Computed values

Compound & Symmetry & System & measured & Functional & Calculated widest gap near the Fermi level [eV] & Calculated gap between filled and empty levels [eV] \\
\hline
ZnGeO3 ilmenite & - & Pd_{Zn} center, 1 out of 8 & - & r2SCAN+rVV10 & 1.906 & 1.906 \\
CdI2 & P-3m1 & Zn_{Cd} center (site 3 of 3), 1 out of 12 & CdI2 (4-layer polytype, P-3m1): band gap 3.1 eV (film, 150 nm, 295 K, optical absorption) & HSE06+D3(BJ) & 3.156 & 3.156 \\